DFT results

Within GGA-PBEsol, AsNa3S4 [I-43m, cubic] is found to have a mean atomic volume of 21.4 Å^3/atom.

Within rSCAN, romarchite (OSn) (+2.4% [110] uniaxial strain) is found to have a computed band gap of 0.28 eV. Experimentally, unstrained OSn (P4/nmm) has a band gap of 0.7 eV.

Within CHGNet 0.3.0 (machine-learned potential), A15 AuTa3 is found to have a mean atomic volume of 18.0 Å^3/atom. As measured, it has a volume of 17.78 Å³/atom (diffraction).

In3N6Sc2Y [P3m1, trigonal] was studied in HSE, where its computed smallest direct gap equals 2.621 eV and its hole effective mass m_h* harmonically averaged over directions equals 0.440 m_e.